Simulation summary

At the r²SCAN level, Ru2Ni (P-3m1) shows a calculated energy band gap of 0.00 eV.
At the LDA level, GeSi7 (R3m) shows a hole effective mass (harmonic mean over directions) of 0.202 m₀.
At the PBE level, NiAs-type manganese monotelluride ([0001] axis strained uniaxially by -4.5%) shows a cell volume per atom of 23.0 A^3/atom. Experimentally, unstrained MnTe (P63/mmc) has a volume of 25.25 Å³/atom (diffraction).
At the LDA level, orthorhombic FeCuSeTe (Pmm2, No. 25) shows a largest atomic spin magnetic moment of 2.840 μ_B.
According to r²SCAN, monoclinic VMgAsO6 (Cm, No. 8) has a cell volume per atom of 12.2 A^3/atom.
At the PET-OMat-S (machine-learned potential) level, B2 HgLi ([110] axis strained uniaxially by +0.75%) shows a cell volume per atom of 18.6 A^3/atom. In the lab, unstrained HgLi (Pm-3m) shows a volume of 17.76 Å³/atom (diffraction).
According to PBE, orthorhombic Al7Co4FeLu (Imm2, No. 44) has an E_f of -0.46 eV per atom.
At the PBEsol level, tetragonal MnNb2O6 (manganese(II) niobate) (P42/mnm, No. 136) shows a cell volume per atom of 11.5 A^3/atom. As measured, MnNb2O6 (Pbcn) has a volume of 11.73 Å³/atom (diffraction).
At the MACE-MPA-0+D3(BJ) (machine-learned potential) level, orthorhombic H2TeO4 (metatelluric acid) (P212121, No. 19) (under biaxial strain of -0.75% in the (001) plane) shows a strain-induced change in total energy of 0.173 meV/atom and a ⟨σ∥⟩ (tension positive) of -0.319 GPa.
At the LDA level, monoclinic ordered Sn0.5Si0.5O2 (P21, No. 4) (under biaxial strain of +1.6% in the (100) plane) shows a calculated minimum direct band gap of 2.734 eV.
At the HSE06@PBE level, rhombohedral BiSbSeTe2 (R3m, No. 160) (remark: doubtful: the gap is so narrow that the bands may be crossed or inverted) shows a calculated minimum direct band gap of 0.017 eV.
At the MACE-MPA-0 (machine-learned potential) level, orthorhombic TiSi2O6 (C222, No. 21) (under an applied pressure of 2 GPa) shows a cell volume per atom of 15.6 A^3/atom.
According to LDA, a two-dimensional crystal of CrSbS3 (chromium antimony trisulfide) (in-plane εxx = εyy = +2.4%) has a calculated energy band gap of 0.00 eV.
At the PBE level, cubic perovskite TaSrO3 (Pm-3m, No. 221) shows a longitudinal sound speed in the polycrystalline material of 6.124 km/s, a S-wave velocity of the polycrystalline material of 3.284 km/s and a Debye characteristic temperature from elastic data of 461.4 K.
According to PBE+U, FeNi3Si2O8 (Pmc21) has a unit-cell parameter a of 6.045 Å, a unit-cell edge length b of 4.778 Å and a cell parameter along the c axis of 10.36 Å.
According to PBE, Pb3ZrTi2O9 (Cmm2) has a unit-cell parameter a of 5.576 Å, a unit-cell edge length b of 16.73 Å, a cell parameter along the c axis of 4.572 Å, a volumetric mass density of 7.419 g/cm^3 and a nearest-neighbor distance averaged over all atoms of 2.018 Å.
At the PBEsol level, cubic Ca4GeBr4 (P-43m, No. 215) (remark: without LO-TO splitting) shows a maximum zone-center phonon frequency (no LO-TO splitting) of 211 cm⁻¹.
At the LDA level, orthorhombic InScYN3 (Imm2, No. 44) shows a cell volume per atom of 12.4 A^3/atom.
At the r²SCAN level, orthorhombic ordered Hf0.5Ti0.5WO4 (Cmmm, No. 65) ([001] axis strained uniaxially by -0.5%) shows a cell volume per atom of 11.3 A^3/atom.
At the PBEsol level, a sheet of Mo2SSe3 (-0.75% biaxial strain in its plane) (remark: doubtful) shows an electron affinity (EA) of 4.02 eV.
According to SevenNet-l3i5 (machine-learned potential), cubic NiVSi (F-43m, No. 216) (+2.25% shear, axes [001] and [110]) has a strain-induced change in total energy of 1.287 meV/atom and a shear component of the stress tensor of 1.343 GPa.
At the r²SCAN level, monoclinic Sn2CuAg5 (Pm, No. 6) ([100] axis strained uniaxially by -1%) shows a N(E) within ~0.2 eV of EF of 0.239 states/eV per atom.
At the PBE level, tetragonal GaLaBaO4 (I4mm, No. 107) (remark: without LO-TO splitting) shows a maximum zone-center phonon frequency (no LO-TO splitting) of 552 cm⁻¹.
According to PBEsol, tetragonal PbSnCs2Cl6 (P4/mmm, No. 123) (under biaxial strain of -2% in the (001) plane) has a cell volume per atom of 33.3 A^3/atom.
At the r²SCAN level, hexagonal ordered W0.375Mo0.625N (P-6m2, No. 187) (under biaxial strain of -0.75% in the (0001) plane) shows a unit-cell parameter a of 2.826 Å, a cell parameter along the c axis of 23.08 Å, a volumetric mass density of 11.89 g/cm^3, a nearest-neighbor distance averaged over all atoms of 2.153 Å, a shortest Mo–neighbor distance in the first coordination shell of 2.130 Å and a longest Mo bond length in the first coordination shell of 2.213 Å.
According to PBEsol, rhombohedral Zr3Si3N8 (R3, No. 146) (under biaxial strain of -2.4% in the (0001) plane) has a strain-induced change in total energy of 14.87 meV/atom and a ⟨σ∥⟩ (tension positive) of -8.894 GPa.
At the PET-MAD-S 1.6 (machine-learned potential) level, a two-dimensional crystal of Bi2BaTe4 shows an average two-dimensional elastic modulus E2D of 56.47 N/m.
At the PET-OMAD-S (machine-learned potential) level, tetragonal CGeSi14 (P-42m, No. 111) shows a Voigt–Reuss–Hill shear modulus of 55.80 GPa, a Young's modulus (Voigt–Reuss–Hill average) of 140.3 GPa, a second-order elastic constant C11 of 152.4 GPa, a second-order elastic constant C12 of 70.63 GPa, a second-order elastic constant C13 of 67.37 GPa and a second-order elastic constant C33 of 151.5 GPa.
According to PBE, tetragonal SmSbTe (P4/nmm, No. 129) has a cell volume per atom of 30.3 A^3/atom.
According to MS2, CuAu-ordered In0.5Ga0.5Sb (P-4m2, No. 115) (remark: doubtful: the gap is so narrow that the bands may be crossed or inverted) has a calculated minimum direct band gap of 0.028 eV. Measurements on In0.5Ga0.5Sb (alloy, F-43m) find a band gap of 0.34 eV.
At the PBE level, D022 zirconium trialuminide (I4/mmm, No. 139) shows a cell volume per atom of 17.7 A^3/atom.
At the PBE level, In4As3P (P-43m) shows a cell volume per atom of 28.6 A^3/atom.